ordered Mg0.5Zn0.5O (P4/mmm), [100] axis strained uniaxially by -1.5% / HSE06@PBE / calculated Eg: 3.57 eV; vs expt.: Mg0.5Zn0.5O (alloy): band gap = 4.5 eV (film, metastable solid solution)
BST50 (P4/mmm) / DFT (PBE) / calculated Eg: 1.75 eV; vs expt.: Ba0.5Sr0.5TiO3 (alloy, Pm-3m): optical gap = 3.05 eV (film, spin-coated at 5500 rpm on Si(100), annealed 850 C, reflectance Tauc plot)
bismuth bromide, atomically thin sheet / HSE06 hybrid DFT / calculated Eg: 3.81 eV
HfOS (P213), +0.75% biaxial strain in the (001) plane / DFT-LDA / calculated Eg: 2.57 eV
orthorhombic strontium fluoride / PBE0@PBE / calculated Eg: 9.89 eV
YScTa2O8 (P2), +0.8% (001) biaxial strain / HSEsol / calculated Eg: 5.72 eV
Sc2GaAlN4 (Cm), -4.5% (001) biaxial strain, out-of-plane dimension fixed / DFT-LDA / calculated Eg: 0.84 eV
WFeCu2Sb2 (P4mm), [110] axis strained uniaxially by +1.5% / DFT (PBE) / calculated Eg: 0.00 eV
ordered Sn0.25Si0.25Ge0.5 (Cm) / PBE0 / calculated Eg: 1.31 eV
LuGaO3 (C2/m) / DFT (PBE) / calculated Eg: 2.86 eV
AlGaO3 (R3c), +1.2% (0001) biaxial strain / DFT-LDA / calculated Eg: 3.97 eV; vs expt.: AlGaO3 (alloy, R-3c): band gap = 6.45 eV (film, XPS energy-loss onset)
AlB2N3 (P63/mmc), at 6 GPa / PBE0@PBE / calculated Eg: 3.93 eV